First-principles data

As measured, Bi (R-3m) has a bulk modulus of 32.5 GPa (trigonal, single crystal, 300 K, Reuss value derived from single-crystal elastic constants). rhombohedral bismuth (R-3m, #166) was studied in PBE0, Reuss's bound, as under hydrostatic pressure, where its B_0 equals 27 GPa.
In experiments on CaF2 (Fm-3m), the electronic permittivity is 2.056 (at visible frequencies). Within HSE06+D3, fluorite calcium fluoride is found to have a high-frequency dielectric constant ε_∞ of 2.12.
Within r2SCAN, CdI2-type TiCl2 (P-3m1) is found to have a volume per atom of 23.1 A^3/atom.
When La4Cu6MnS10 (P-1) is measured, the volume is 19.36 Å³/atom (diffraction). Within B3LYP, La4Cu6MnS10 (P-1, #2) is found to have a volume per atom of 20.6 A^3/atom.
YAG (Y3Al5O12) (Ia-3d) was studied in r2SCAN+D3 (remark: the highest of several), where its wavenumber of the LO mode at the zone centre equals 864 cm-1.
Experimentally, TlI (Pm-3m) has a zone-centre TO phonon of 53 cm⁻¹ (CsCl type, infrared absorption). CsCl-type thallium(I) iodide was studied in rev-vdW-DF2 (remark: without LO-TO splitting), where its maximum zone-center phonon frequency (no LO-TO splitting) equals 34 cm-1.
Within PBE, Fe7C3 (Pnma, #62) is found to have a formation energy per atom of 0.06 eV per atom.
When Dy3Ga5O12 (Ia-3d) is measured, the static permittivity is 12.36 (two-terminal capacitance at 1 MHz). dysprosium gallium garnet (Dy3Ga5O12) was studied in revPBE+D3, where its low-frequency dielectric constant equals 13.5.
In experiments on AgGaS2 (I-42d), the highest zone-centre phonon is 368 cm⁻¹ (a transverse E mode). Within OFR2, chalcopyrite silver thiogallate (remark: without LO-TO splitting) is found to have a maximum zone-center phonon frequency (no LO-TO splitting) of 355 cm-1.
Cu2MnAl Heusler alloy (Fm-3m, #225) was studied in r2SCAN+D3, where its formation energy per atom equals -0.22 eV per atom.
When Tm (P63/mmc) is measured, the volume is 30.10 Å³/atom (diffraction). hexagonal close-packed thulium was studied in MS2, where its volume per atom equals 28.9 A^3/atom.
diiron phosphide (Fe2P) (P-62m, #189) was studied in HSE06 (remark: in the listed cell's axes, as a mean over any domains of the calculated Amm2 structure), where its elastic stiffness constant C11 equals 207 GPa, its elastic stiffness constant C12 equals 60.6 GPa, its elastic stiffness constant C13 equals 74.8 GPa, its elastic stiffness constant C33 equals 168 GPa, its elastic stiffness constant C44 equals 71.0 GPa and its elastic stiffness constant C66 equals 73.1 GPa.